Computed values

When the (001) face of AgP$_2$ (silver diphosphide) (P2$_1$/c) (film thickness 14.5 Å) is calculated with HSE06@PBE, the ionization energy is 5.5 eV.

We ran r2SCAN on a sheet of Ge2SSe (Pmc21) (2 layers) (remark: doubtful) and found that its ionization energy is 4.9 eV. Measurements on Ge2SSe (alloy, Pnma) find an ionisation energy of 5.6 eV (XPS).

We ran PBE on the (110) surface of zinc-blende SiGe (F-43m) (9.8 Å film, hydrogen-capped) and found that its ionization energy is 4.5 eV.

We ran r2SCAN+D3(BJ) on a nanosheet of AgNO$_2$ (silver nitrite) (Imm2) (layer count 1) and found that its ionization energy is 6.5 eV.

We ran PBEsol on the (010) face of Ta$_2$O$_5$ (tantala) (Cmmm) (film thickness 6.6 Å) and found that its ionization energy is 5.7 eV.

When the (010) face of Au$_2$BaO$_4$Pb (C2/m) (film thickness 3.8 Å) is calculated with PBE, the ionization energy is 5.4 eV.

When a nanosheet of Sb$_2$SeTe$_2$ (R-3m) (layer count 1) is calculated with PBE+D4 (remark: doubtful), the ionization energy is 4.1 eV.

We ran PBEsol on the (110) face of GeSSeSn (Pmc2$_1$) (film thickness 8.8 Å) and found that its ionization energy is 4.9 eV.